VZnGa (P6<sub>3</sub>/mmc), P = 1.5 GPa / DFT-r2SCAN / DOS within ~0.2 eV of E<sub>F</sub> 0.561 states/eV per atom / spin polarization near the Fermi level 9.21 % / maximum atom-resolved spin moment 1.578 Bohr magnetons
Sr2YFeO6 (Fm-3m) / LAK / volume 13.3 A^3/atom
Sc<sub>2</sub>FeIr (P4/mmm) / MACE-MPA-0 (machine-learned potential) / C<sub>44</sub> 58.07 GPa / VRH Poisson's ratio 0.305 / polycrystalline P-wave velocity 4.765 km s⁻¹ / aggregate shear-wave velocity V<sub>S</sub> 2.524 km s⁻¹ / θ<sub>D</sub> from the mean sound velocity 332.3 K
LaCdGa (P63/mmc) / r2SCAN+D3(BJ) / volume 25.2 A^3/atom
C<sub>6</sub>H<sub>11</sub>NSe<sub>5</sub> (P1), P = 4 GPa / r2SCAN+D3(BJ) (remark: doubtful) / directionally averaged hole effective mass (harmonic mean) 2.127 m₀
Sn<sub>6</sub>GeSi<sub>5</sub> (P3m1), (11-20) biaxial strain, ε<sub>∥</sub> = +1.5%, ε<sub>⊥</sub> = 0 / DFT-PBEsol / strain energy E<sub>s</sub> 4.241 meV per atom / mean in-plane stress (negative in compression) 1.903 GPa
WAlO<sub>4</sub> (C2/m) / GLLB-SC (remark: doubtful) / electron effective mass 4.25 m₀
NaAuTe<sub>2</sub> (C2/m) / MACE-MPA-0 (machine-learned potential) (remark: doubtful: it relaxed to a cell whose proportions differ from the given one's by over 8%) / G<sub>VRH</sub> 6.50 GPa / aggregate Young's modulus Y (VRH) 17.70 GPa / VRH Poisson's ratio 0.362 / polycrystalline P-wave velocity 2.273 km s⁻¹ / aggregate shear-wave velocity V<sub>S</sub> 1.057 km s⁻¹ / θ<sub>D</sub> from the mean sound velocity 109.5 K
NaAu<sub>3</sub>ZrSe<sub>2</sub>S<sub>2</sub> (Cmm2) / DFT-r2SCAN / ΔE<sub>f</sub> -0.72 eV atom⁻¹
wurtzite-stannite Ag<sub>2</sub>HgSnSe<sub>4</sub> / DFT-r2SCAN / lattice parameter a 8.472 Å / b lattice parameter 7.498 Å / lattice constant c 7.103 Å / volumetric mass density 6.263 g/cm³ / mean nearest-neighbor separation 2.589 Å [measured: a = 8.461, b = 7.34, c = 6.99 Å (diffraction, on the paper's own axes), density = 6.523 g/cm³ (orthorhombic, calculated from X-ray data)]
Ru<sub>5</sub>Rh<sub>3</sub> (Im-3m) / DFT-r2SCAN / ΔE<sub>f</sub> 0.50 eV atom⁻¹
Cd<sub>3</sub>PrBi<sub>2</sub> (P-3m1) / MACE-MPA-0 (machine-learned potential) / C<sub>44</sub> 15.98 GPa / VRH Poisson's ratio 0.374 / polycrystalline P-wave velocity 2.645 km s⁻¹ / aggregate shear-wave velocity V<sub>S</sub> 1.186 km s⁻¹ / θ<sub>D</sub> from the mean sound velocity 131.0 K
chromium monosulfide (CrS) (P6<sub>3</sub>/mmc) / PBEsol+DMFT (remark: not the ground state) / largest local d moment surviving at long times in the paramagnet 3.866 Bohr magnetons / instantaneous d-shell moment (maximum over sites) 4.013 Bohr magnetons
SnPtS<sub>4</sub> (C2/m) / r2SCAN+rVV10 / volume 20.9 A^3/atom
AgCrP2S6 (P2/c), +1.2% uniaxial strain along [001] / r2SCAN+rVV10 (remark: not the ground state) / electron effective mass 1.52 m₀
CaSeF (C2/m) / PBEsol+D3 / directionally averaged hole effective mass (harmonic mean) 2.284 m₀